With optB88-vdW, we obtain for AlGa₂NO₇ [Cm, monoclinic] (remark: doubtful) an effective mass of electrons of 5.74 mₑ. Calculations on MgSi₂O₅ [Cmcm, orthorhombic] with HSE06+BSE yield a binding energy Eb of the lowest-energy direct exciton of 0.851 eV, an E_opt (first bright exciton) of 6.013 eV and a 589 nm refractive index with excitonic contributions included of 1.788. Calculations on rubidium silanide (RbSiH₃) [P2₁/m, monoclinic] with DFT (PBEsol) yield a bulk modulus K of 13 GPa. Calculations on Li₂PbGeS₄ [I4̄2m, tetragonal] (ε_[001] = -2.4%, uniaxial) with r2SCAN meta-GGA yield a V/N of 20.7 Å3/atom. With DFT-LDA, we obtain for CoPt3 [C2/m] (+2.4% biaxial strain in the (001) plane) a net spin moment of 0.71 Bohr magnetons per atom. Experiment gives unstrained Co0.25Pt0.75 (Pm-3m) a saturation moment per atom of 0.61 μB. With MACE-MPA-0 (machine-learned potential), we obtain for Ti₂NbAlC₂ [P3m1, trigonal] a bulk modulus K of 164 GPa. With r2SCAN0, we obtain for CdGa₂SnAs₄ [I4̄2m, tetragonal] a calculated lowest direct band-gap energy E_dir of 1.343 eV. Calculations on Mg₂AgAlSe₄ [I4̄2m, tetragonal] (biaxially strained by +2.4% in the (001) plane, cell otherwise fixed) with HISS yield a calculated lowest direct band-gap energy E_dir of 3.224 eV, a strain-induced change in total energy of 10.21 meV/atom and a mean in-plane stress (negative in compression) of 2.550 GPa. With r2SCAN+rVV10, we obtain for Ti₃Co₄Zn [R3̄m, rhombohedral] a formation energy per atom of -0.39 eV atom⁻¹. Calculations on ordered Mg₀.₂₅Cd₀.₇₅Te [Pmm2, orthorhombic] (shear strain of +2.4% between the [001] and [010] directions) with HSE06 hybrid DFT (remark: without LO-TO splitting) yield an ω_max(Γ) of 251 1/cm. Calculations on SnPtSe₄ [P2/m, monoclinic] with LAK yield an electronic density of states near the Fermi level (within about 0.2 eV) of 0.269 states/eV per atom. Calculations on MgZr₂Cu [P4mm, tetragonal] with HSE06 hybrid DFT yield an electronic density of states near the Fermi level (within about 0.2 eV) of 0.345 states/eV per atom and an average electron speed at the Fermi level of 5.248 10⁵ m/s.